Calculated properties

Formula & Space group & Case & Theory & Remark & Result & measured \\
\hline
Rb3BiF6 & R3, rhombohedral & neutral Rb vacancy (V_{Rb}) (site 1 of 3), 30-atom simulation cell & GAM & - & computed widest gap in the density of states around EF 4.245 eV; computed E_gap (HOMO-LUMO) 0.424 eV & - \\
La2NiTiO6 & R-3, rhombohedral & - & hybrid DFT (HSE06) & not the ground state & computed widest gap in the density of states around EF 4.152 eV; computed E_gap (HOMO-LUMO) 4.152 eV; largest atomic spin magnetic moment 1.731 μB & La2NiTiO6 (P21/c): ordered moment 2.05 μB (for Ni, 1.5 K, neutron powder diffraction) \\
CsK2InCl6 & R3, rhombohedral & - & TASK & - & computed widest gap in the density of states around EF 5.460 eV; computed E_gap (HOMO-LUMO) 5.460 eV & - \\
Ga3Al4As2Sb5 & P1 & - & mBJ & - & computed widest gap in the density of states around EF 1.195 eV; computed E_gap (HOMO-LUMO) 1.195 eV & - \\
GeBiSbTe4 & - & two-dimensional (2D) nanosheet & DFT (r2SCAN) & - & computed widest gap in the density of states around EF 0.949 eV; computed E_gap (HOMO-LUMO) 0.949 eV & - \\
ZrRuI6 & P31m, trigonal & Y substitutional on Zr (Y_{Zr}), site fraction 1/6 & rVV10 & - & computed widest gap in the density of states around EF 0.968 eV; computed E_gap (HOMO-LUMO) 0.000 eV & - \\
SrB2MnO6 & R-3, rhombohedral & - & hybrid DFT (HSE06) & - & computed widest gap in the density of states around EF 3.567 eV; computed E_gap (HOMO-LUMO) 3.567 eV; largest atomic spin magnetic moment 2.972 μB & - \\
dimagnesium silicate & P-3m1, trigonal & Nb substitutional on Si (Nb_{Si}), site fraction 1/6 & LAK & doubtful: the run may have ended in a false, metastable or unconverged electronic or spin state & computed widest gap in the density of states around EF 4.396 eV; computed E_gap (HOMO-LUMO) 0.000 eV & undoped Mg2SiO4 (forsterite, Pnma): band gap 8.7 eV (300 K, normal-incidence specular reflectance) \\